Calculated properties

LDA predicts that Rb5Cd2As3 (space group I4/mmm, no. 139) has an E_f of -0.29 eV atom⁻¹.
r2SCAN gives Ti5SnN6 (space group C2/m, no. 12) (remark: doubtful: it includes the strain energy of another functional's geometry) an E_f of -1.38 eV atom⁻¹.
LDA gives hexagonal cesium chromium trichloride (space group P6_3/mmc, no. 194) (in the ferromagnetic phase) a density of states N(E) averaged over approximately E_F ± 0.2 eV of 0.638 states/eV per atom, a spin polarisation near the Fermi level of 100 % and a largest local magnetic moment (spin contribution) of 3.647 μB. Experimentally, CsCrCl3 (phase not stated) has an ordered moment of 3.2 μB (for Cr, neutron diffraction).
MACE-MPA-0+D3(BJ) (machine-learned potential) predicts that Zn2GaAl3O8 (space group Cm) (+0.75% biaxial strain in the (001) plane) has an average volume per atom of 10.3 Å³ per atom.
r2SCAN predicts that GeBi2S2Te2 (space group I-4m2) has an E_f of -0.06 eV atom⁻¹.
PET-MAD-S 1.6 (machine-learned potential) gives a 2D sheet of WSSe (-1.6% in-plane biaxial strain) an energy relative to the unstrained structure of 8.071 meV atom⁻¹ and a mean in-plane 2D stress (positive = tensile) of -2.676 N/m.
PBE gives a sheet of NiBr2 (on the lattice of NiCl2) (remark: without LO-TO splitting) a highest phonon wavenumber at q = 0 (without LO–TO splitting) of 226 cm-1.
PBEsol gives K2SnGeCl6 (space group Pm) (+1.5% biaxial strain in the (100) plane) (remark: doubtful) an orientationally averaged effective hole mass (harmonic average) of 0.657 m_0.
PET-MAD-S 1.6 (machine-learned potential) gives NiSi2 (space group Fm-3m) (-2% uniaxial strain along [110]) an average volume per atom of 12.8 Å³ per atom. As measured, unstrained NiSi2 (Fm-3m) has a volume of 13.17 Å³/atom (diffraction).
PBE gives ordered Zn0.25Cd0.75S (space group P-43m, no. 215) (atomic ordering with P-43m symmetry) an average volume per atom of 24.5 Å³ per atom.
r2SCAN+rVV10 predicts that HfSnS4 (space group P-3m1) has a computed minimum direct energy gap of 2.032 eV.
PBE0@PBE gives MgCdSe2 (space group R3m) (+1% biaxial strain in the (10-10) plane, other dimensions held) a computed energy gap of 2.65 eV.